A neutral Bi interstitial in Sc6PtBi2 in P31m (27-atom cell, from the pure elements) was studied in HSE06 (remark: doubtful: it includes the strain energy of another functional's geometry), where its formation energy equals 1.08 eV.
Sb substituting for Ge (site 4 of 6) in SnGe11 in C2 (1 in 22) was studied in PBEsol, where its energy of substitution equals 0.29 eV.
HfPt7 in I4/mmm, tetragonal was studied in PET-OMat-S (machine-learned potential), where its G_VRH equals 67.92 GPa, its Hill Young's modulus E_H equals 185.4 GPa, its stiffness matrix element C11 equals 285.4 GPa, its stiffness matrix element C12 equals 200.6 GPa, its stiffness matrix element C13 equals 199.0 GPa and its stiffness matrix element C33 equals 291.5 GPa.
Within TM, the (100) K2MnI5 surface in I4mm, tetragonal (8.3 Å thick) is found to have a maximum local spin moment of 3.867 μB.
Within PET-OMat-S (machine-learned potential), the (001) Nb2Co7 surface in C2/m, monoclinic (11.7 Å thick) (remark: doubtful) is found to have a surface energy γ of 2.45 J m⁻².
Within HISS, the (110) surface of MnNi2Zn in Fm-3m (4.0 Å film) is found to have an average DOS within approximately ±0.2 eV of the Fermi level of 0.340 states/eV per atom and a maximum local spin moment of 4.355 μB.
Within rVV10, a 2D form of Mo2ReSSe5 in Cm, monoclinic (1-layer slab) is found to have an energy of cleavage of 0.52 J m⁻².
Within HSE06, a neutral arsenic-on-tantalum antisite defect in TaNb5AsP5 in P1, triclinic (cell size N_atoms = 48) is found to have a calculated E_LUMO − E_HOMO of 0.000 eV.
Within LDA, Co substituting for Ni in MoPtNi4 in F-43m (1 in 16) is found to have an average DOS within approximately ±0.4 eV of the Fermi level of 0.999 states/eV per atom.
Ta2RuCo3Ni2 in Cmmm was studied in r2SCAN, where its calculated bandgap equals 0.00 eV.
Within PBEsol, the (100) PtPd2Ag6 surface in C2/m, monoclinic (4.2 Å thick) is found to have a surface energy γ of 1.47 J m⁻².
the (100) K3BiO4 surface in P-1, triclinic (12.1 Å thick) was studied in HSE06, where its calculated direct gap E_g,dir equals 2.822 eV.
In the lab, SiO2 (P3221) shows a band gap of 9.0 eV (quartz, approximate). quartz (silica) in P3221, trigonal was studied in HSEsol, where its calculated width of the largest electronic gap close to E_F equals 7.680 eV and its calculated E_LUMO − E_HOMO equals 7.680 eV.
Within HSE06, the (010) surface of Pb6S2SeTe3 in C2/m (19.7 Å film) is found to have a calculated bandgap of 0.90 eV.
A (0001) surface slab of CoCu4 (approximately 10 Å thick, {111} in cubic notation) was studied in MS-B86bl, where its average DOS within approximately ±0.2 eV of the Fermi level equals 0.418 states/eV per atom, its spin polarization around the Fermi energy equals -23.97 % and its maximum local spin moment equals 1.768 μB.
Within rVV10, a neutral sulfur monovacancy (site 1 of 10) in Hf2Zr2NbS10 in P3m1, trigonal (45 atoms per supercell, pure elements as reference) is found to have a formation energy of 3.56 eV.
Within HSE06, the (100) IrRh2Co4 surface in C2/m, monoclinic (8.5 Å thick) (remark: doubtful) is found to have an E_vac − E_F of 4.36 eV.
MnPtCuAl in F-43m, cubic was studied in r2SCAN, where its bulk modulus B_0 equals 160 GPa.
Within r2SCAN, the (100) Au2In2Bi surface in Cmc21, orthorhombic (6.4 Å thick) is found to have a calculated bandgap of 0.00 eV.
An iron-on-manganese substitution in Mn2Ni5Si in Pbam, orthorhombic (1 out of 8) was studied in HSE06, where its average DOS within approximately ±0.4 eV of the Fermi level equals 0.209 states/eV per atom, its spin polarization around the Fermi energy equals 7.87 %, its total spin moment m_s of the cell equals 44.71 μB and its maximum local spin moment equals 4.001 μB.
Sr3LaPd4As4 in C2/m, monoclinic was studied in r2SCAN, where its avg. distance from La to its 12 NNs equals 3.270 Å and its avg. distance from Sr to its 12 NNs equals 3.317 Å.
Within r2SCAN+D4, a 2D form of LiTlCl4 in C2/m, monoclinic (2 ML) is found to have a VBM depth below vacuum of 8.43 eV.
Within LDA, a neutral N interstitial in LaAl2Si2 in P-3m1 (45-atom cell, from the pure elements) (remark: doubtful: it includes the strain energy of another functional's geometry) is found to have a formation energy of -1.34 eV.
Rb2PdSe2 in Immm, orthorhombic was studied in PBEsol, where its calculated bandgap equals 0.84 eV.
A (010) surface slab of Ta3Al (roughly 10 angstroms thick, using the ordered phase's crystallographic axes, outermost aluminum atoms replaced by indium) was studied in r2SCAN, where its calculated bandgap equals 0.00 eV.
Within HISS, the (100) titanium monosulfide surface in I41md, tetragonal (11.2 Å thick) is found to have a calculated direct gap E_g,dir of 0.548 eV.
When RbUO3 (Pm-3m) is measured, a = 4.322 Å (powder, diffraction). cubic perovskite RbUO3 was studied in PBEsol, where its a-axis length equals 4.311 Å.
Within r2SCAN, a (001) film of Nb3WMo2 (about 14 Å thick ({110} on the underlying cubic axes), with Si for the outermost Mo) is found to have an E_vac − E_F of 4.36 eV.
A chlorine-on-selenium substitution in YAgSSe in P21, monoclinic (1 out of 8) was studied in HSE06, where its energy of substitution equals 0.88 eV.
Within HSE06, a neutral selenium monovacancy (site 2 of 3) in Cd4Hg3Se3Te4 in Cm, monoclinic (cell size N_atoms = 42) is found to have a calculated E_LUMO − E_HOMO of 0.136 eV.
Within r2SCAN, Fr3HBr2 in P-3m1 (remark: doubtful) is found to have a hole effective mass m_h* harmonically averaged over directions of 7.169 m₀.
Within HSE06, Ge substituting for Sb (site 2 of 4) in In4AlAsSb4 in Imm2 (1 in 12) is found to have a calculated width of the largest electronic gap close to E_F of 0.379 eV and a calculated E_LUMO − E_HOMO of 0.000 eV.